| Formula | Symmetry | Case | Method | Remark | Result | measured |
|---|---|---|---|---|---|---|
| BaSrIn2O5 | Cc | ε_[100] = +1%, uniaxial | PBEsol+D3 | - | conduction-band effective mass 0.25 mₑ | - |
| InBiC3N6 | R3c | - | HSE06@PBE | - | calculated electronic band gap 3.60 eV | - |
| arsenic pentafluoride (AsF5) | I4/m | (001) biaxial strain, ε = +0.8% | r2SCAN+D4 | - | average volume per atom 12.8 A^3/atom | unstrained AsF5 (P63/mmc): volume 15.42 Å³/atom (diffraction) |
| TiWAl6 | P4/mmm | - | DFT-PBE | - | electronic DOS in a window of about ±0.2 eV centered on the Fermi energy 0.349 states/eV per atom; shear modulus (VRH average) 92.87 GPa; polycrystalline Young's modulus (Hill) 223.5 GPa; elastic stiffness constant C11 214.4 GPa; elastic stiffness constant C12 113.3 GPa; elastic stiffness constant C13 52.89 GPa | - |
| MoSSe | - | isolated sheet, under an in-plane biaxial strain of -2% | DFT-PBEsol | - | lowest ω_opt(Γ) (< 0 if imaginary) 208.5 cm^-1 | - |
| Ta4FeTe4Se4 | F-43m | - | DFT (LDA) | not the ground state | largest single-site spin moment (m_max) 3.255 Bohr magnetons | - |
| LiV2O4 | Fd-3m | (001) biaxial strain, ε = -0.75% | DFT-PBEsol | - | net magnetization 0.38 μ_B/atom | - |
| cubic niobium carbide | - | - | MACE-MPA-0 (machine-learned potential) | - | B_0 335 GPa | bulk modulus 281 GPa (powder, synchrotron X-ray diffraction in a diamond anvil cell to 38 GPa) |
| TaNbO5 | C2/m | at 6 GPa | DFT-PBEsol | - | longest center-to-vertex distance in the O coordination polyhedron 2.143 Å; volumetric strain -2.777 % | - |
| TaSi3C4 | P3m1 | - | revTPSS | - | electronic DOS in a window of about ±0.4 eV centered on the Fermi energy 0.156 states/eV per atom | - |
| molybdenum ditelluride (MoTe2) | - | isolated sheet | HSEsol | - | calculated electronic band gap 1.74 eV | - |
| YSc2N3 | P-3m1 | (0001) biaxial strain, ε = -0.8% | DFT-PBE | - | cell length a 3.264 Å; cell length c 8.082 Å; mass density 4.918 g/cc; mean nearest-neighbour distance 2.301 Å; smallest first-neighbour distance of nitrogen 2.284 Å; longest center-to-vertex distance in the N coordination polyhedron 2.380 Å | - |
| Ga2AlAs3 | P63mc | - | HSE06@PBE | - | calculated electronic band gap 1.23 eV | - |
| sulvanite copper niobium sulfide | P-43m | ε_[001] = +2%, uniaxial | DFT (LDA) | - | calculated electronic band gap 1.61 eV | - |
| MoReS2Se2 | P3m1 | - | DFT-PBE | - | electronic DOS in a window of about ±0.2 eV centered on the Fermi energy 0.471 states/eV per atom | - |
| CrCo2 | I4/mmm | - | DFT-PBEsol | - | electronic DOS in a window of about ±0.2 eV centered on the Fermi energy 1.442 states/eV per atom; average electron speed at the Fermi level 2.686 10⁵ m/s | - |